Calculated properties

compound, space group, functional, result, experimental value
La2Y3Ir2, C2/m, r²SCAN, G-modulus 23.5 GPa; Young's modulus E 60.1 GPa; Poisson ratio 0.28; volumetric mass density 7.74 g/cc; bulk modulus 44.7 GPa; A^U 0.24, -
YbIrSb, "Pnma, orthorhombic", r²SCAN, bulk modulus 115 GPa, -
NbCo2Rh, "P4/mmm, tetragonal", r²SCAN, formation energy -0.20 eV atom⁻¹, -
Ag3Zn4Ga2, "P3m1, trigonal", r²SCAN, plasma frequency ω_p 6.76 eV; rms electron group velocity at E_F 10.4 ×10⁵ m/s; figure of merit ρ_0λ 12.2 ×10⁻¹⁶ Ω m²; minimum plasma frequency 6.72 eV; maximum plasma frequency 6.77 eV; ρλ product along the best axis 11.3 ×10⁻¹⁶ Ω m², -
Y4ScS5, I4/mmm, r²SCAN, average QTAIM atomic volume of Y 15.0 Å³; average QTAIM atomic volume of Sc 11.8 Å³; average QTAIM atomic volume of S 26.6 Å³, -
CaYRh2Ga, "Imm2, orthorhombic", r²SCAN, G-modulus 36.8 GPa; Young's modulus E 98.0 GPa; Poisson ratio 0.33; volumetric mass density 6.69 g/cc; bulk modulus 95.0 GPa; A^U 0.72, -
Sr2YMoO6, "C2/m, monoclinic", r2SCAN+U, m_e* (5° from a*) 0.77 mₑ; effective electron mass at 5° to the c direction 1.5 mₑ; conduction-band effective mass along b 1.5 mₑ, -
TiCo2Au, "P4/mmm, tetragonal", r²SCAN, saturation magnetization 0.23 T; P(E_F) -33 %, -
Ba2BeAs2, Ibam, r2SCAN+rVV10, absolute value of the nuclear quadrupole coupling constant of beryllium 0.023 MHz; highest-frequency Be NQR line 0.012 MHz; arsenic electric field gradient (V_zz) -5.32 ×10²¹ V/m²; As-site field-gradient asymmetry parameter 0.46; absolute value of the nuclear quadrupole coupling constant of arsenic 40.0 MHz; highest-frequency As NQR line 20.7 MHz, -
Gd2AgSi3, Imm2, r²SCAN, formation energy -0.64 eV atom⁻¹, -
MgAg2Al, "P4/mmm, tetragonal", r²SCAN, nearest-neighbour Ag–Al distance 2.80 Å; nearest-neighbour Mg–Ag distance 2.80 Å, -
Cs3NaAu2As2, "Pm, monoclinic", r2SCAN+rVV10 shifted to the HSE06 gap, index of refraction at 589 nm for light polarized 32° from the c-axis 2.78; refractive index at 589 nm in a direction 47° from the a axis 3.76; refractive index along the b axis at 589 nm 4.20, -
ZrRh5P, P4/mmm, r²SCAN, zirconium 4d occupation number per atom 2.9; mean energy of the filled zirconium 4d states measured from the Fermi level -2.73 eV; rhodium 4d occupation number per atom 8.2; mean energy of the filled rhodium 4d states measured from the Fermi level -2.62 eV; phosphorus 3p occupation number per atom 3.4; mean energy of the filled phosphorus 3p states measured from the Fermi level -5.36 eV, -
YbAuBi, P63mc, r2SCAN+rVV10, average QTAIM atomic volume of Yb 17.6 Å³; average QTAIM atomic volume of Au 27.7 Å³; average QTAIM atomic volume of Bi 30.6 Å³, -
Pt2RhGa, "P4/mmm, tetragonal", r²SCAN, plasma frequency ω_p 5.64 eV; rms electron group velocity at E_F 5.20 ×10⁵ m/s; figure of merit ρ_0λ 8.33 ×10⁻¹⁶ Ω m²; minimum plasma frequency 5.10 eV; maximum plasma frequency 5.90 eV; ρλ product along the best axis 7.82 ×10⁻¹⁶ Ω m², -
TmCoGe, Pnma, r²SCAN, average QTAIM charge of Tm 1.54 e; average QTAIM charge of Co -0.53 e; average QTAIM charge of Ge -1.01 e, -
HfNb4Ir5, "P4/mmm, tetragonal", r²SCAN, V/N 16.1 Å^3/atom, -
wurtzite-stannite Cu2CdGeS4, Pmn21, HSE, calculated E_g (direct) 1.68 eV; calculated band-gap energy (incl. SOC) 1.67 eV, "band gap 2.05 eV (orthorhombic wurtzite-like, quoted from earlier experiment), band gap 2.0 eV (wurtz-stannite, 300 K, average or recommended value)"
Ag2Au3Zn8, "C2/m, monoclinic", r²SCAN, spectral width of the indefinite-permittivity range 0.00 eV; mean imaginary dielectric constant ε₂ due to interband transitions at wavelengths of 800 to 2500 nm 47, -
RaAg2SnS4, I222, HSE, calculated E_g (direct) 2.03 eV; calculated band-gap energy (incl. SOC) 1.44 eV; calculated SOC-corrected minimum direct gap 2.03 eV, -
HfZr3Cu4, "Cm, monoclinic", r²SCAN, plasma frequency ω_p 2.39 eV; rms electron group velocity at E_F 2.06 ×10⁵ m/s; figure of merit ρ_0λ 19.1 ×10⁻¹⁶ Ω m²; minimum plasma frequency 2.05 eV; maximum plasma frequency 2.55 eV; ρλ product along the best axis 17.1 ×10⁻¹⁶ Ω m², -
KBeAsO4, "I-4, tetragonal", r2SCAN shifted to the HSE06 gap, long-wavelength refractive index 1.60; high-frequency dielectric constant 2.55; index of refraction n for 589 nm light 1.61; zero-frequency electronic birefringence Δn(0) 0.007; birefringence (λ = 589 nm) 0.007; constringence 65, -
BaLaZrN3, P21/m, r²SCAN, average QTAIM atomic volume of Ba 24.7 Å³; average QTAIM atomic volume of La 20.0 Å³; average QTAIM atomic volume of Zr 12.0 Å³; average QTAIM atomic volume of N 16.4 Å³, -
Ba2PdBr6, "P21/c, monoclinic", r2SCAN+rVV10, nearest-neighbour Pd–Br distance 2.46 Å; nearest-neighbour Ba–Br distance 3.23 Å, -
Y4InC2Bi, "P-6m2, hexagonal", r²SCAN, yttrium 4d occupation number per atom 1.9; indium 5s occupation number per atom 1.3; mean energy of the filled indium 5s states measured from the Fermi level -4.85 eV; indium 5p occupation number per atom 2.2; mean energy of the filled indium 5p states measured from the Fermi level -1.34 eV; carbon 2p occupation number per atom 3.4, -
C2H6N8O4, "P-1, triclinic", r2SCAN+rVV10, m_e* (DOS) 6.2 mₑ; N_C (300 K) 3.9e+20 cm⁻³; ΔE to next CB 0.11 eV; hole mass 17 mₑ; density-of-states mass m_d* for holes 14 mₑ; effective density of states in the valence band at room temperature 1.3e+21 cm⁻³, -
fcc praseodymium, -, r²SCAN, V/N 36.7 Å^3/atom, volume 34.37 Å³/atom (diffraction)
CaAu4Zn9, I4/mcm, r²SCAN, partial DOS of Ca 3d states at E_F per eV and Ca atom 0.52; partial DOS of Au 5d states at E_F per eV and Au atom 0.062; partial DOS of Zn 3d states at E_F per eV and Zn atom 0.006, -
Ba2BiGaO6, "Fm-3m, cubic", r²SCAN, K/μ 1.69; longitudinal sound velocity 5.62 km/s; S-wave velocity V_S 3.23 km/s; average sound velocity 3.59 km/s; θ_Debye 444 K; theoretical minimum κ_L 1.2 W/mK, -
La3Co4Sn4, "I-43m, cubic", r²SCAN, nearest-neighbour Co–Sn distance 2.52 Å; nearest-neighbour La–Sn distance 3.25 Å, -
Y3CuIn3Ge2, "P-62m, hexagonal", r²SCAN, partial DOS of Y 4d states at E_F per eV and Y atom 0.67; partial DOS of Cu 3d states at E_F per eV and Cu atom 0.14; partial DOS of In 5s states at E_F per eV and In atom 0.059; partial DOS of In 5p states at E_F per eV and In atom 0.21; partial DOS of Ge 4s states at E_F per eV and Ge atom 0.022; partial DOS of Ge 4p states at E_F per eV and Ge atom 0.26, -
orthorhombic CsPbBr3, Pnma, r2SCAN+rVV10, m_e* (DOS) 1.9 mₑ; N_C (300 K) 6.7e+19 cm⁻³; ΔE to next CB 0.00 eV; hole mass 2.1 mₑ; density-of-states mass m_d* for holes 3.3 mₑ; effective density of states in the valence band at room temperature 1.5e+20 cm⁻³, "hole mass 0.24 m_e (single crystal, angle-resolved photoelectron spectroscopy)"